Formula	Symmetry	System	measured	Theory	Volume [Å³ per atom]
VO	R-3m	initial symmetry C2/m	VO (Fm-3m): volume 8.74 Å³/atom (diffraction)	r2SCAN meta-GGA	8.7
RuLuBa2O6	P4/mmm	-	RuLuBa2O6 (Fm-3m): volume 14.15 Å³/atom (diffraction)	SevenNet-l3i5 (machine-learned potential)	14.8
Rb4O8ICl3	Imm2	-	-	DFT (PBEsol)	20.2
MnLa2O4	I4/mmm	-	-	MACE-MPA-0 (machine-learned potential)	14.4